DFT results

- Co2B [I4/mcm], -1% uniaxial strain along [110]: optB86b-vdW net magnetization 0.57 μB/atom [observed: unstrained Co2B (I4/mcm): saturation moment per atom = 0.5222 μB (single crystal, easy-axis spontaneous magnetization from Arrott-Belov plots)]
- NiRhSi3Ge [Cm]: r²SCAN (remark: doubtful: the average over energy may be far from the value at the Fermi level itself, and can even change the other way) density of states within about 0.4 eV of the Fermi energy 0.232 states/eV per atom